DFT results

Within r2SCAN meta-GGA, orthorhombic lutetium tantalate (LuTaO4) (Pnna) is found to have an ε_∞ (r2SCAN) of 4.40. Measurements on LuTaO4 (M'-type fergusonite, P2/a, P2/c) find an electronic permittivity of 4.18 (ceramic, 300 K, infrared reflectivity fit).

MgCl2 (P-3m1) was studied in DFT (PBE), where its calculated density equals 1.99 g cm⁻³, its energy relative to competing phases equals -1907 meV atom⁻¹ and its cohesive energy of the solid equals 3.36 eV/atom. Measurements on MgCl2 (R-3m) find a density of 2.3 g/cm³ (298 K) and a cohesive energy of 1032.4 kJ/mol (enthalpy of atomisation at 298 K).

monoclinic C3Ge4Mn6Th4 (C2/m) was studied in r2SCAN meta-GGA, where its formation enthalpy equals -0.50 eV/atom.

Within HSE06 hybrid DFT, tetragonal Bi5K2Na13 (I4/mmm) is found to have a theoretical energy gap of 0.25 eV.